monoclinic AgCuSc$_{2}$O$_{4}$ (space group #12), at a pressure of 1.5 GPa | r2SCAN | unit cell dimension a 24.34 Å | b 3.208 Å | lattice constant c 5.541 Å | mass per unit volume 5.119 g cm⁻³ | average nearest-neighbor distance ⟨d$_{NN}$⟩ 1.978 Å | minimum first-shell distance around Cu 1.857 Å
hexagonal nickel nitride, uniaxially strained by -1% along [11$\bar{2}$0] | PBEsol | electronic density of states near the Fermi level (within about 0.2 eV) 0.594 states/eV per atom | E(ε) − E(0) 0.624 meV/atom | uniaxial stress (tension positive) -2.004 GPa
Hf2Mn3Ir (space group R-3m), spins parallel | PBEsol | total magnetic moment per atom 0.33 μB per atom
L11 CuPt (space group #166) | SevenNet-l3i5 (machine-learned potential) | elastic stiffness coefficient c$_{44}$ 45.15 GPa | ν$_{VRH}$ 0.358 | polycrystalline P-wave velocity 4.111 km s⁻¹ | transverse acoustic velocity v$_{T}$ in polycrystalline form 1.931 km s⁻¹ | Debye temperature Θ$_{D}$ from the average sound velocity 268.4 K [measured: Debye temperature = 314 K (from the low-temperature heat capacity, on a sample with 50.44 at.% Pt)]
monoclinic C$_{4}$H$_{21}$NO$_{6}$ (space group #11) | TASK | electron effective mass 0.88 m_e
monoclinic C$_{2}$H$_{8}$BrN (space group #12), fixed C$_{2}$H$_{8}$IN cell | HSE06+D3 | electron effective mass 0.86 m_e
tetragonal SrLi$_{2}$GeSe$_{4}$ (space group #121), at a pressure of 2 GPa | GAM | strong-absorption edge at α = 10 × 10⁴ cm⁻¹ 3.049 eV | reflectance at 589 nm 22.12 % | refractive index at 589 nm 2.776 | extinction coefficient at 589 nm 0.011 | refractive index at 193 nm 2.029 | extinction coefficient at 193 nm 2.011
monoclinic SnAu$_{2}$SbBi$_{2}$ (space group #8), at a pressure of 2 GPa | r2SCAN (remark: doubtful: the k-mesh, or the interpolation on it, may be too coarse) | electronic density of states near the Fermi level (within about 0.2 eV) 0.341 states/eV per atom